Calculated properties

Formula, Symmetry, System, experiment, Functional, Remark, Highest optical phonon frequency at Γ [cm⁻¹]
ZrSSe, P2₁/m, under biaxial strain of +1.5% in the (100) plane, -, r2SCAN+D3(BJ), without LO-TO splitting, 309
AgMn₂InTe₄, I4̄2m, under biaxial strain of -0.75% in the (001) plane, -, DFT-r2SCAN, without LO-TO splitting, 188
IrPdCuAl, F4̄3m, uniaxial [110] strain of +0.5%, -, MACE-MPA-0 (machine-learned potential), without LO-TO splitting, 259
NiGaGe, P4/nmm, -, -, SG4, without LO-TO splitting, 268
CsVBr6, C2/m, on the lattice of CsVCl6, -, DFT-PBEsol, without LO-TO splitting, 220
K₂AgSbO₄, I4̄, under biaxial strain of -2% in the (001) plane, -, DFT-r2SCAN, without LO-TO splitting, 705
Cu₂NiSiO₄, P2/m, uniaxial [001] strain of +0.8%, -, PBE0, without LO-TO splitting, 797
MnSiAl, P4₂/mmc, -, -, DFT-HSE06, doubtful; without LO-TO splitting, 417
In₂GaAl₂Sb₅, R3m, -, -, DFT-PBEsol, without LO-TO splitting, 314
Sc₂ZrN₃, I4/mmm, -, -, SevenNet-l3i5 (machine-learned potential), without LO-TO splitting, 556
ZrS₂Br₂, C2/m, under biaxial strain of +2% in the (001) plane, -, HSE06+D3, without LO-TO splitting, 575
Sc3ZnO, Pm-3m, -, -, DFT-PBEsol, without LO-TO splitting, 516
ordered PbGe₀.₂₅Sn₀.₇₅, Amm2, under biaxial strain of -2.4% in the (010) plane, -, PET-MAD-S 1.6 (machine-learned potential), without LO-TO splitting, 203
Fe₂Ga₃, P3̄m1, -, -, HSEsol, without LO-TO splitting, 289
TlI, Fm-3m, on the lattice of TlAt, "unstrained TlI (CsCl type, Pm-3m): zone-centre TO phonon = 52 cm⁻¹", PET-MAD-S 1.6 (machine-learned potential), without LO-TO splitting, 41
scheelite-type AgReO₄, -, -, "highest zone-centre phonon = 943 cm⁻¹ (powder, Raman)", DFT-PBEsol, without LO-TO splitting, 913
Ca₂IrPt₃, R3̄m, -, -, DFT-HSE06, without LO-TO splitting, 222
Ba₂Cu₂STeSe, Cm, under biaxial strain of -1% in the (001) plane, -, DFT-r2SCAN, without LO-TO splitting, 262
Li2BaGeO4, I-42m, -, -, rigid-ion Morse (force field), without LO-TO splitting, 817
CdGePSb, I2₁2₁2₁, -, -, DFT-r2SCAN, without LO-TO splitting, 330
SnO, Pmn2₁, -, -, r2SCAN+rVV10, without LO-TO splitting, 528
galena (PbS), -, uniaxial [110] strain of +0.5%, "unstrained PbS (Fm-3m): highest zone-centre phonon = 65.04 cm⁻¹ (300 K, zone-centre TO phonon)", optB88-vdW, without LO-TO splitting, 42
Hf2Rh, P-3m1, -, -, DFT-PBEsol, without LO-TO splitting, 165
Co2NbSi2, I4/mmm, on the lattice of Co2HfSi2, -, PET-OMat-S (machine-learned potential), without LO-TO splitting, 509